- ilmenite-type MgGeO3 (space group R-3): DFT-r2SCAN volume per atom 10 A^3/atom [expt.: volume = 9.67 Å³/atom (diffraction)]
- trigonal Hf2NbC3 (space group P-3m1): DFT-r2SCAN modulus of elasticity in shear 208 GPa, Young modulus 496 GPa
- W29Si40Bi8As2 (space group P4/mmm): DFT-r2SCAN magnetization M 0.0 Bohr magnetons per atom
- monoclinic PbVO3 (space group P21/m): r2SCAN+U min. optical phonon freq. (Γ point) 50 cm⁻¹
- tetragonal Mg4Be16Se17S3 (space group P-4m2): r2SCAN+rVV10 calculated energy gap 2.6 eV
- Sr3MoO5 (space group P4/mmm): r2SCAN+rVV10 volume per atom 15 A^3/atom
- hexagonal ZrN (space group P63/mmc), (10-12) surface plane: DFT-r2SCAN surface energy per unit area 2.1 J/m²
- GaSiAsSe (space group P-3m1): a model fitted to full electron-phonon transport (PBEsol, on bands fitted to HSE06's) optimal orientation-averaged p-type S²σ from a model fitted to full e-ph matrix elements 11 μW/(cm K²)
- monoclinic Na2VO2F (space group C2/m), temperature: 300: Boltzmann equation in r2SCAN+U (remark: without scattering by spins) directionally averaged κL at room temperature (BTE, r2SCAN+U) 8.69 W/mK, lowest directional κL at room temperature (r²SCAN+U) 5.58 W/mK, κL,max/κL,min (r2SCAN+U, 300 K) 1.8
- cubic PaFeSb (space group F-43m): DFT-r2SCAN density ρ 10.63 g/cm^3, decomposition energy ΔEd (compound minus competing phases) 91 meV/atom, energy of cohesion 4.85 eV per atom
- monoclinic LiN3 (space group C2/m): DFT-r2SCAN volume per atom 11 A^3/atom
- orthorhombic AuSi2As2P (space group Cmc21): HSEsol formation enthalpy -0.1 eV per atom
- monoclinic ZnGa2SnN4 (space group Pc), temperature: 300: DFT-r2SCAN lattice thermal conductivity κL in the c direction at room temperature from the phonon BTE with the r2SCAN functional 66.67 W/mK
- LiTiIrSi (space group F-43m), temperature: 300: Boltzmann equation in PET-OMat, on a structure that the potential relaxed and DFT didn't mean phonon thermal conductivity κph at room temperature from the Peierls-Boltzmann equation with a learned interatomic potential 20.14 W/mK, MLIP-BTE lattice thermal conductivity κL in the best-conducting direction at room temperature 20.14 W/mK, lowest directional lattice thermal conductivity at room temperature from the Boltzmann transport equation with a machine-learning interatomic potential 20.14 W/mK, ratio of maximum to minimum directional lattice thermal conductivity at room temperature from the Boltzmann transport equation with a machine learning interatomic potential 1.00, average isotopically pure lattice thermal conductivity at room temperature (BTE, machine-learning potential) 21.11 W/mK, mean relative phonon linewidth at room temperature (BTE, machine-learning potential) 0.50 %
- monoclinic ZnGaTiN3 (space group P21), (100) surface plane: DFT-r2SCAN surface energy per unit area 1.6 J/m²
- orthorhombic Ga2GeTe (space group Pmc21): r2SCAN+rVV10 bulk modulus K 55 GPa
- rhombohedral K9Na3HgBe5F24 (space group R3): DFT-r2SCAN volume per atom 14 A^3/atom
- rhombohedral MgAuInS3 (space group R3m): HSEsol electronic part of the relative permittivity (εel) 5.37, min. optical phonon freq. (Γ point) 37 cm⁻¹, frequency of the highest optical mode at the Γ point (LO–TO splitting included) 425 cm⁻¹
- tetragonal ordered ScGa0.5Al2.5 (space group P4/mmm), spin-orbit: if heavy: DFT-r2SCAN phonon-limited resistivity at room temperature along the most conductive direction (r2SCAN, with any spin-orbit correction) 7.39 μΩ·cm, resistivity anisotropy ρ_max/ρ_min (r2SCAN, with any spin-orbit correction) 1.02, electrical resistivity due to phonon scattering at 77 K in the Ziman approximation, using r2SCAN with any correction for spin-orbit interaction 0.65 μΩ·cm, relative increase in electron-phonon resistivity with temperature at room temperature in r²SCAN (spin-orbit correction included, if any) 0.402 % per K, τ_Drude (300 K, r2SCAN, SOC-corrected where applicable) 19.3 fs, r²SCAN intraband plasma frequency with spin-orbit coupling correction, if any 5.84 eV
- trigonal Hf2(CN2)N2 (space group P-3m1): DFT-r2SCAN ε(0) 17
- Mn7FeNO17 (space group P1): r2SCAN+U formation enthalpy -1.6 eV per atom
- cubic Pb3InTe4 (space group Fm-3m): r2SCAN+rVV10 volume per atom 34 A^3/atom
- tetragonal AgCuMgGeTe4 (space group I-4): r2SCAN+rVV10 volume per atom 30 A^3/atom
- orthorhombic In2GeS (space group Pna21): DFT-HSE06 magnetization M 0.0 Bohr magnetons per atom
- monoclinic Sm2Au9Al3 (space group C2/c): DFT-r2SCAN (remark: 4f moments left out) magnetization M 0.0 Bohr magnetons per atom
- monoclinic Pt2SnO6 (space group C2/m), (001) surface plane: DFT-r2SCAN work function 6.7 eV
- orthorhombic InGeP (space group Pmn21), (010) surface plane: r2SCAN+rVV10 surface energy per unit area 0.9 J/m²
- bixbyite Lu2O3, (111) surface plane: DFT-r2SCAN valence band maximum below the vacuum level 5.7 eV
- trigonal LiPtGa (space group P-3m1), (01-12) surface plane: DFT-PBEsol surface energy per unit area 1.1 J/m²
- Sn(SO4)2 (space group P-3): DFT-HSE06 calculated direct band gap 5.60 eV, calculated band-gap energy (incl. SOC) 5.41 eV
- orthorhombic Y3Se2S (space group Immm): DFT-PBEsol electron-phonon resistivity at room temperature along the direction of highest conductivity 23.45 μΩ·cm, ratio of the largest to the smallest principal resistivity 2.20, ρph(77 K) from Ziman's resistivity formula 5.58 μΩ·cm, phonon-limited temperature coefficient of resistivity α (300 K) 0.352 % per K, Drude scattering time τ at room temperature 5.7 fs, plasma frequency (PBEsol) 5.36 eV
- rhombohedral LiMgTiWO6 (space group R3): G₀W₀@r2SCAN G0W0 band narrowing at the Fermi level (r2SCAN starting point) 9 %, G0W0 occupied bandwidth (r2SCAN starting point) 0.48 eV, G0W0 quasiparticle weight at the Fermi level (r2SCAN starting point) 0.52